rock-salt lutetium monotelluride / DFT-PBEsol / volume per atom 26 Å3/atom [measured: volume 26.48 Å³/atom (diffraction)]
LaAlO3 (R-3) / SevenNet-0 (machine-learned potential) / volume per atom 13 Å3/atom [measured: LaAlO3 (Pm-3m): volume 11.11 Å³/atom (diffraction)]
Ge2InSbTe5 (Cm), +4.5% biaxial strain parallel to (100) / HSE06@PBE / calculated energy band gap 0.5 eV
3R-MoS2 (R3m) / optB88-vdW / volume per atom 18 Å3/atom [measured: volume 17.68 Å³/atom (diffraction)]
Ni2Pd2SiGe3 (Pm) / DFT-PBEsol (remark: doubtful: it includes the strain energy of another functional's geometry) / formation energy from the elements -0.5 eV atom⁻¹
InGe2SbS5, sheet, both in-plane lattice constants changed by +3.6% / DFT-r2SCAN / calculated smallest direct gap 0.928 eV
scandium tantalate (Pnc2), uniaxial strain ∥ [001]: +1.6% / DFT-PBEsol (remark: without LO-TO splitting) / top zone-centre optical mode 838 cm^-1
Nb5Si3 (P63/mcm) / DFT (LDA) (remark: doubtful: the average over energy may be far from the value at the Fermi level itself, and can even change the other way) / D(E) averaged from about 0.4 eV below to about 0.4 eV above EF 0.710 states/eV per atom
indium suboxide (Pn-3m) / rSCAN / volume per atom 21 Å3/atom
CoMgGeO4 (Imma), biaxially strained by +1% in the (010) plane, cell otherwise fixed / DFT-PBEsol / calculated smallest direct gap 0.766 eV
AlGaIn2O6 (Cm), biaxially strained by +4.5% in the (001) plane, cell otherwise fixed / DFT-PBEsol / hole effective mass mh* harmonically averaged over directions 3.617 mₑ / E(ε) − E(0) 41.54 meV/atom / mean biaxial stress (tension positive) 11.45 GPa
rock-salt niobium carbide (Fm-3m), -1.6% biaxial strain parallel to (001) / DFT (LDA) / D(E) averaged from about 0.2 eV below to about 0.2 eV above EF 0.346 states/eV per atom / mean carrier speed at the Fermi energy 8.395 10⁵ m/s / E(ε) − E(0) 15.36 meV/atom / mean biaxial stress (tension positive) -14.59 GPa